Crystal & Space group & Case & Method & Remark & Volume [Å³ per atom] & observed \\
\hline
zinc blende HgTe & - & - & Stillinger-Weber (force field) & - & 33.7 & volume 33.50 Å³/atom (diffraction) \\
alpha-LiAlO$_2$ & - & -0.8% biaxial strain in the (11-20) plane & PBEsol & - & 8.0 & unstrained LiAlO2 (P41212): volume 10.52 Å³/atom (diffraction) \\
hexagonal LiBC & P6$_3$/mmc & +0.5% uniaxial strain along [1-100] & PBEsol & - & 7.6 & - \\
ZnCdSeTe & Pmm2 & - & PBE & - & 29.4 & - \\
cubic Cs$_2$PbCl$_6$ & Fm-3m & -1.2% biaxial strain in the (001) plane & PET-MAD-S 1.6+D3(BJ) (machine-learned potential) & - & 30.9 & unstrained Cs2PbCl6 (Fm-3m): volume 31.38 Å³/atom (diffraction) \\
clausthalite (PbSe) & - & - & SCAN & - & 29.1 & volume 28.67 Å³/atom (298 K, diffraction) \\
γ-TiAl & - & +1.5% biaxial strain in the (001) plane & optB88-vdW & - & 16.3 & - \\
SnGe & F-43m & -0.8% biaxial strain in the (001) plane & GFN1-xTB (tight binding) & - & 28.1 & - \\
CsCl-type TaMo & - & - & PBEsol & - & 16.3 & - \\
B1 CaS & - & - & PBE+D3(BJ) & - & 22.4 & volume 23.03 Å³/atom (diffraction) \\
NaCl-type BaSe & - & - & PET-MAD-S 1.6 (machine-learned potential) & - & 36.5 & volume 35.94 Å³/atom (diffraction) \\
CdZnS2 & P-4m2 & - & PBEsol & - & 21.9 & - \\
cubic SrAg$_3$ & Pm-3m & - & PBE & - & 23.9 & - \\
WTaN2 & P3m1 & - & PET-OMat-S (machine-learned potential) & - & 12.6 & - \\
trigonal CaMg$_2$N$_2$ & P-3m1 & -2.4% biaxial strain in the (0001) plane & LDA & - & 12.2 & - \\
cubic Pt & Fm-3m & at 20 GPa & EAM (force field) & - & 14.2 & Pt (Fm-3m) at ambient pressure: volume 15.09 Å³/atom (diffraction) \\
trigonal MoSi$_3$C$_4$ & P3m1 & - & r2SCAN & - & 11.0 & - \\
cubic Mg$_2$Si & Fm-3m & - & PBEsol & - & 21.1 & volume 21.34 Å³/atom (diffraction) \\
tetragonal B$_2$AlPSb$_2$ & I-4m2 & - & PET-OMat-S (machine-learned potential) & - & 19.1 & - \\
hexagonal MoP & P-6m2 & +0.8% uniaxial strain along [0001] & AM05 & - & 14.1 & unstrained MoP (P-6m2): volume 14.35 Å³/atom (diffraction) \\
zinc blende GaSb & - & - & r²SCAN+SOC & - & 28.9 & - \\
wurtzite GaP & P63mc & - & PET-MAD-S 1.6+D3(BJ) (machine-learned potential) & - & 19.9 & GaP (F-43m): volume 20.24 Å³/atom (diffraction) \\
2H-GeC & - & +2% biaxial strain in the (0001) plane & GFN1-xTB (tight binding) & - & 12.9 & - \\
cubic SrLa$_3$ & Pm-3m & - & LDA & - & 35.3 & - \\
antifluorite Na2S & Fm-3m & +2% biaxial strain in the (001) plane & PBEsol & - & 23.5 & unstrained Na2S (Fm-3m): volume 23.39 Å³/atom (diffraction) \\
cubic Li$_2$S & - & - & LDA & - & 14.4 & volume 15.62 Å³/atom (diffraction) \\
trigonal Rb$_2$PtC$_2$ & P-3m1 & +1.5% biaxial strain in the (0001) plane & PBEsol & - & 26.5 & unstrained Rb2PtC2 (P-3m1): volume 26.08 Å³/atom (diffraction) \\
Al & Fm-3m & +1.5% biaxial strain in the (001) plane & PBE+D4 & doubtful: the k-mesh, or the interpolation on it, may be too coarse & 16.2 & unstrained Al (Fm-3m): volume 16.41 Å³/atom (diffraction) \\
tetragonal HfZr$_2$N$_3$ & I4/mmm & - & PBEsol & - & 11.6 & - \\
marcasite-type RuAs$_2$ & Pnnm & at 2 GPa & PBEsol & - & 16.4 & RuAs2 (Pnnm) at ambient pressure: volume 16.61 Å³/atom (diffraction) \\
tetragonal ZrWAl$_6$ & P4/mmm & - & EAM (force field) & doubtful: it relaxed to a cell whose proportions differ from the given one's by over 8% & 17.6 & - \\
cubic ordered Mg$_2$Sn$_{0.75}$Ge$_{0.25}$ & Pm-3m & - & revPBE & - & 26.0 & - \\